DFT results

- Ga<sub>2</sub>Rh<sub>5</sub>As (110) (space group Pbam): r2SCAN surface energy 1.76 J/m²
- trirutile Ta<sub>2</sub>CuO<sub>6</sub>: r2SCAN largest atomic moment 0.72 μB, magnetisation 0.00 T, lead of parallel spins over the best other order -16 meV per magnetic atom
- ZnSc11W12O48 (space group P1): r2SCANh volume 11.5 Å³ per atom
- Pb<sub>2</sub>Sr<sub>6</sub>O (space group P2<sub>1</sub>/c): r2SCAN+rVV10 density 5.39 g/cm³, energy above competing phases 62 meV/atom, cohesive energy 3.43 eV/atom
- Fe(C<sub>2</sub>H<sub>2</sub>N<sub>9</sub>)<sub>2</sub>·4H<sub>2</sub>O (space group P2<sub>1</sub>/c): r2SCAN+rVV10 (remark: the magnetic order is undecided) largest atomic moment 3.44 μB, magnetisation 0.00 T, lead of parallel spins over the best other order 0.0 meV per magnetic atom
- hcp Cu: r2SCAN+rVV10 volume 11.3 Å³ per atom [lab value: Cu (Fm-3m): volume 11.58 Å³/atom (diffraction)]
- KAlTe2 (space group C2/c): DD-RSH-CAM with spin-orbit coupling calculated band gap 3.39 eV
- Bi<sub>2</sub>La<sub>2</sub>Ca (space group P4/mbm): r2SCAN calculated band gap 0.00 eV
- BeHg<sub>3</sub>S<sub>4</sub> (space group Pmn2<sub>1</sub>): HSE06 calculated band gap 1.42 eV
- TaHfC<sub>2</sub> (space group R-3m): r2SCAN+rVV10 density 13.66 g/cm³, energy above competing phases -15 meV/atom, cohesive energy 8.58 eV/atom, states at Fermi level 0.27 per eV per atom [lab value: Ta0.5Hf0.5C (alloy, rock salt, Fm-3m): density 13.6 g/cm³ (X-ray diffraction)]
- Co<sub>3</sub>Ti<sub>5</sub> (space group P4/mmm): r2SCAN elongation of the equilibrium shape 1, flatness of the equilibrium shape 1.073, share of the equilibrium shape on its main form of face 46 %, mean surface energy of the equilibrium shape 2.22 J/m², formation energy of a 5 nm particle -0.044 eV per atom, sphericity of the equilibrium shape 0.94
- Te2O5 (space group P21), N on O's site: the study of a defect (r2SCAN, against HSE06's band edges) defect's formation energy in mid-gap, under the growth that favours it 4.15 eV
- Ti<sub>5</sub>MgN<sub>6</sub> (space group C2/m), neutral N-site vacancy: r2SCAN change of the net moment by a vacancy 0.00 μB
- CoSc<sub>4</sub>Ge<sub>8</sub> (space group Pmm2): PBEsol calculated band gap 0.00 eV
- Pt<sub>3</sub>Tb<sub>2</sub>Ge<sub>5</sub> (space group Cmc2<sub>1</sub>): r2SCAN+rVV10 (remark: 4f moments left out) net magnetic moment 0.00 μB per atom
- PtCaF<sub>6</sub> (space group R-3): r2SCAN0 volume 14.9 Å³ per atom [lab value: volume 14.64 Å³/atom (diffraction)]
- BeSr<sub>2</sub>O<sub>3</sub> (011) (space group Cmce): r2SCAN+rVV10 surface energy 0.96 J/m²
- ZrCl (space group Fm-3m): r2SCAN formation energy -0.40 eV per atom [lab value: ZrCl (R-3m): formation enthalpy -63 kcal/mol (single crystal, 298.15 K)]
- Y<sub>4</sub>Ge<sub>3</sub> (211) (space group I-43d): r2SCAN (remark: on the first side of (211), O next to Y, H to Ge and Y) barrier to splitting adsorbed H2O in r2SCAN 0.14 eV, energy of H2O's fragments side by side in r2SCAN -2.39 eV, transition-state energy for splitting H2O in r2SCAN -1.029 eV
- zinc-blende BP (space group F-43m), Ge on P's site: r2SCAN, against HSE06's band edges defect's deepest level, from the nearer band edge 0.25 eV, Ge's acceptor level above the valence-band top 0.25 eV
- AlPd<sub>4</sub>Si (130) (space group Pmc2<sub>1</sub>): r2SCAN work function 4.79 eV
- Ni<sub>2</sub>Dy<sub>3</sub>B<sub>2</sub>N<sub>3</sub> (space group I4/mmm): r2SCAN volume 12.0 Å³ per atom
- Cu<sub>2</sub>PSe<sub>3</sub> (space group Imm2): r2SCAN+rVV10 shear modulus 28 GPa, Young's modulus 74 GPa
- ordered Hf<sub>0.5</sub>Ti<sub>0.5</sub>B<sub>2</sub> (11-24) (space group P6/mmm): r2SCAN surface energy 3.28 J/m²